Q: What does r²SCAN give for NbRh3 (space group Pm-3m) ((111) in-plane biaxial strain of -2%) (remark: doubtful)?
A: The strain energy per atom is 23.13 meV per atom.

Q: What does HSE06+BSE give for Al2InN3 (space group I-4m2) (uniaxial strain ε = -1.5% along [110])?
A: The n_BSE(589 nm) is 2.479.

Task: estimate the HSE06+D3(BJ) result for F3I (space group Cmc2_1) (under 4 GPa pressure) (remark: without LO-TO splitting).
Answer: highest phonon wavenumber at q = 0 (without LO–TO splitting) 639 cm-1

Task: estimate the r²SCAN result for rock-salt SSc (space group Fm-3m).
Answer: lattice parameter along the a axis 5.209 Å, D_calc 3.619 g/cc, mean NN distance 2.605 Å and avg. distance from Sc to its 6 NNs 2.605 Å
When it is measured, a = 5.172 Å (300 K, powder X-ray diffraction) and the density is 3.66 g/cm³ (NaCl type, 298 K).

Q: What does rVV10 give for Hf3SSe7Ti (space group P3m1)?
A: The K0 is 36 GPa.

Q: What does r2SCAN+SOC give for NbSi6V2 (space group C222)?
A: The ΔHf is -0.46 eV per atom.

Q: What does r²SCAN give for NaSbSr (space group F-43m)?
A: The D_calc is 3.461 g/cc, the mean NN distance is 3.308 Å, the lattice parameter along the a axis is 7.640 Å and the ⟨d⟩ from the Sb site to its 8 NNs is 3.308 Å.

Q: What does r²SCAN give for Al3GaGd (space group Fmm2)?
A: The electronic density of states near the Fermi level (within about 0.4 eV) is 0.454 states/eV per atom, the spin polarization near EF is -0.49 %, the Γ-point frequency of the computational cell's topmost phonon branch is 387.4 cm-1 and the maximum site-projected spin moment is 7.196 μB.